With PBEsol, we obtain for yttrium manganese oxide (Y2Mn2O7) (Fd-3m) a volume of 10.9 Å³/atom. Experimentally, it has a volume of 11.06 Å³/atom (298 K, diffraction). Calculations on Co2GeS2Se (P21) (+1.2% biaxial strain in the (010) plane) with PBEsol yield an energy relative to the unstrained cell of 4.358 meV/atom and a mean in-plane stress, positive in tension of 4.253 GPa. Calculations on PbSiC2 (P3m1) (on the lattice of SnSiC2) with r2SCAN yield an electron effective mass of 0.43 m_e. Calculations on Ti2NI (P-6m2) with PBEsol yield a volume of 14.9 Å³/atom.